cubic boron phosphide, (110) surface plane, 11.2 Å film by rev-vdW-DF2 -> electron affinity 5.47 eV
CaZn2Sb2 (space group P-3m1), (10-11) surface, 6.9 Å film by PBE -> electron affinity 3.69 eV
Ga2TeSe (space group R3m), two-dimensional (2D) nanosheet, 3 layers by PBE+D3 (remark: doubtful) -> electron affinity 4.84 eV
germanium diselenide (space group I-42d), (110) surface plane, 12.8 Å film by PBE -> electron affinity 4.67 eV
In2O3, (0001) film, about 10 Å thick by revTPSS -> electron affinity 4.97 eV
GeSi5 (space group Imm2), (100) surface plane, 3.9 Å film, hydrogen-capped by PBEsol -> electron affinity 3.05 eV
wurtzite cadmium sulphide (space group P63mc), (11-20) surface plane, 8.4 Å film by revPBE -> electron affinity 4.16 eV; vs lab value: CdS (P63mc): electron affinity 4.8 eV (single crystal, photoemission)
Cd2MgSe3 (space group I-4m2), (100) surface, 10.7 Å film by r²SCAN -> electron affinity 4.00 eV